Computed values

Calculations on a (100) slab of NbCrC (No. 129) (film thickness 4.6 Å) with r²SCAN (remark: doubtful) yield an electron work function of 3.93 eV.
Calculations on the (100) surface of TaWSi4 (C2/m) (4.0 Å film) with PET-MAD-S 1.6 (machine-learned potential) yield a surface formation energy of 1.94 J/m2.
Calculations on L10 PdAu with PBE yield a VRH shear modulus G of 41.62 GPa, a VRH Young's modulus of 114.6 GPa, a ΔH_mix from the Fm-3m end members Pd and Au of -79.34 meV/atom, a Hill-averaged Poisson ratio of 0.377, a polycrystalline longitudinal sound velocity of 3.722 km s⁻¹ and a S-wave velocity of the polycrystalline material of 1.655 km s⁻¹.
Calculations on a P dopant on a S site (P_S) in shandite Ni3Sn2S2 (25% P doping) with r²SCAN yield a N(E) within ~0.4 eV of E_F of 0.501 states/eV per atom.
With MACE-MPA-0 (machine-learned potential), we obtain for TiWAl6 (No. 12) (remark: without LO-TO splitting) a highest-frequency Γ mode without LO–TO splitting of 350 cm-1.
Calculations on S substituting for I in AgO4I (I-42m) (1 in 4) with SevenNet-l3i5+D3(BJ) (machine-learned potential) yield a substitution energy of -4.40 eV.
Calculations on a neutral monovacancy (V_W) in W (No. 229) (32-atom supercell, referenced to the pure elements) with GFN1-xTB (tight binding) yield an E_form of 1.01 eV. Experiment gives W (bcc, Im-3m) a vacancy formation energy of 3.95 eV.
Calculations on a (100) slab of B19 TiPt (No. 51) (film thickness 13.7 Å) with r²SCAN yield an electron work function of 4.10 eV.
Calculations on a (110) slab of ordered Ba0.5Sr0.5O (No. 123) (film thickness 8.2 Å) with HSE06@PBE yield an ionization energy of 4.25 eV.
With PBE0@PBE, we obtain for a (110) slab of B1 SrS (film thickness 12.9 Å) an ionization energy of 5.24 eV.
Calculations on a Mn dopant on a Ti site (Mn_Ti) in ordered Hf0.5Ti0.5C (No. 59) (1 of 8 replaced) with PBE (remark: doubtful: a missing or small moment may come from starting with too little spin, or none) yield a N(E) within ~0.4 eV of E_F of 0.324 states/eV per atom.
Calculations on a neutral O interstitial in Mg2SSe (R3m) (32-atom cell, from the pure elements) with SevenNet-0 (machine-learned potential) yield an E_form of -0.53 eV.
Calculations on a Si dopant on a Ga site (Si_Ga) in Li2GaPTe (No. 123) (12.5% Si doping) with PBE yield a cell parameter a of 3.623 angstrom, a unit-cell edge length c of 7.750 angstrom, an average distance from the impurity site to the 4 nearest atoms of 2.410 angstrom and a relative change in mean atomic volume of -0.652 %.
With optB88-vdW, we obtain for an Al dopant on a Ge site (Al_Ge) in hexagonal GeO2 (16.7% Al doping) a M_tot per cell of 1 Bohr magnetons and a maximum spin magnetic moment on a single atom of 0.229 Bohr magnetons.
With PBE, we obtain for a Cu dopant on an Al site (Cu_Al) in Al3Zn (No. 221) (1 of 24 replaced) a substitution energy of -0.14 eV.
With SevenNet-l3i5+D3(BJ) (machine-learned potential), we obtain for Ag8SO3 (No. 216) a maximum zone-centre vibrational frequency of the computational cell of 505.2 cm-1.
With MACE-MPA-0+D3(BJ) (machine-learned potential), we obtain for Sc5InN6 (No. 12) (remark: without LO-TO splitting) a highest-frequency Γ mode without LO–TO splitting of 629 cm-1.
Calculations on neutral antisite Te on the S sublattice (Te_S) (site 1 of 3) in Sb2STe2 (No. 1) (30-atom supercell, referenced to the pure elements) with PET-MAD-S 1.6+D3(BJ) (machine-learned potential) yield an E_form of 0.08 eV.
With optB86b-vdW, we obtain for an In dopant on a Si site (In_Si) (site 2 of 3) in W2Si3C5 (No. 160) (1 of 12 replaced) a N(E) within ~0.4 eV of E_F of 0.302 states/eV per atom.
Calculations on the (001) surface of LiNbO3 (C2/c) (4.9 Å film) with r²SCAN yield a computed minimum vertical band gap of 3.538 eV. In experiments on bulk LiNbO3 (R3c), the smallest direct gap is 4.12 eV (optical absorption).
Calculations on Au2WS4 (P-42m) with LDA yield an orientationally averaged effective hole mass (harmonic average) of 0.665 m_e.
With HSE06, we obtain for a Ba dopant on a Cs site (Ba_Cs) in alpha-CsCl (No. 221) (25% Ba doping) (remark: doubtful: the moment doesn't fit the electron count, so bands are partly filled on this k-mesh) a computed largest energy gap near the Fermi level of 5.444 eV, a computed HOMO-LUMO gap of 0.000 eV, a M_tot per cell of 0.778 Bohr magnetons and a maximum spin magnetic moment on a single atom of 0.261 Bohr magnetons. In experiments on undoped CsCl (Pm-3m), the band gap is 8.3 eV.
With PBE+D3(BJ), we obtain for the (110) surface of LaSO (Cmce) (10.9 Å film) an EA of 1.89 eV.
With LDA, we obtain for SrPd2Ge2 (No. 139) a N(E) within ~0.4 eV of E_F of 0.538 states/eV per atom.
With WC, we obtain for the (100) surface of TiTaGe2Si2 (C2) (8.5 Å film) an electron work function of 4.24 eV.
With PBE, we obtain for ZnGeN2 (No. 14) a ⟨ε_∞⟩ of 5.974 and an orientationally averaged refractive index in the long-wavelength limit of 2.444. In experiments on ZnGeN2 (alloy, P63mc), the refractive index is 2.35 (film, at 632.8 nm, rutile prism coupling).
Calculations on a (10-11) slab of CaAl2Si2-type BaCd2As2 (No. 164) (film thickness 6.9 Å) with LDA yield an EA of 3.58 eV.
Calculations on a Sb dopant on a W site (Sb_W) in ordered W0.5Mo0.5O2 (No. 187) (1 of 4 replaced) with r2SCAN+rVV10 (remark: doubtful: it includes the strain energy of another functional's geometry) yield a substitution energy of 7.05 eV.
With r²SCAN, we obtain for a P dopant on a C site (P_C) (next to 4 Si) in GeSi2C2Sn (No. 156) (1 of 8 replaced) a N(E) within ~0.4 eV of E_F of 0.108 states/eV per atom.
With PBEsol, we obtain for a neutral S vacancy in sulvanite Cu3NbS4 (P-43m) (32-atom cell) a computed largest energy gap near the Fermi level of 1.154 eV and a computed HOMO-LUMO gap of 1.154 eV.
With PBE, we obtain for a (11-20) slab of ordered Sn0.25Si0.75 (No. 156) (H-terminated 8.1 Å slab) an EA of 3.26 eV.
Calculations on the neutral Pb vacancy (V_Pb) in Au2Pb (No. 227) (Pb-rich limit, 24-atom supercell) with r²SCAN (remark: doubtful: it includes the strain energy of another functional's geometry) yield an E_form of 0.70 eV.